Simulation summary

At the PBE level, C_N (next to 1 In, 4 Sc and 1 Y) in In1 N5 Sc2 Y2 in I4/mmm, No. 139 (4% C doping) (remark: doubtful: the moment doesn't fit the electron count, so bands are partly filled on this k-mesh) shows a calculated gap between filled and empty levels of 0.000 eV.
At the PBEsol level, Zr_Ta in M'-gadolinium tantalate (1-in-4 replacement) shows a substitution energy of 1.19 eV.
At the HSE06@PBE level, ordered Sr0.5Ca0.5Br2(11-20) in R-3m, No. 166 (7.8 Å thick film) shows an ionization energy of 6.46 eV.
At the PBE level, B2 Fe1 Ni1(010) in Pmn21, No. 31 (5.1 Å thick film) shows a work function of 4.38 eV.
At the HSE06@PBE level, Mo3 Se5 Te1 in Cm, No. 8 shows a calculated smallest direct gap of 1.843 eV.
According to HSE06, the (11-20) face of sodium bismuth sulfide (NaBiS2) in R-3m, No. 166 (8.0 Å thick film) has a calculated band gap of 2.55 eV. Experimentally, NaBiS2 (alloy, Fm-3m) has a band gap of 1.4 eV (nanostructure, optical absorption).
At the r²SCAN level, the (010) surface of TaW6 in Fmmm (4.5 Å film) shows a mean distance to the nearest neighbour of 2.605 Å, a distance between the film's outermost nuclei of 2.332 Å and a shortest distance between two atoms of 2.554 Å.
According to PBEsol, beta-tin-type indium antimonide(100) in I-4m2, No. 119 (14.5 Å thick film) has a surface energy of 0.41 J/m².
According to PBE0@PBE, Rb substituting for K in perovskite KMgF<sub>3</sub> (1/7 substitution) has a calculated widest gap near the Fermi level of 10.44 eV and a calculated gap between filled and empty levels of 10.44 eV.
At the PBE level, Ir3 Mo1(111) in Pm-3m, No. 221 (11.1 Å thick film) shows a work function of 5.29 eV.
At the Stillinger-Weber (force field) level, Hg1 Te6 Zn5 in Cm, No. 8 (remark: without LO-TO splitting) shows a highest zone-center phonon of 275 cm⁻¹.
At the PBEsol level, ordered Mg0.5Zn0.5Te(11-20) in R3m, No. 160 (4.4 Å thick film) shows a calculated smallest direct gap of 2.629 eV.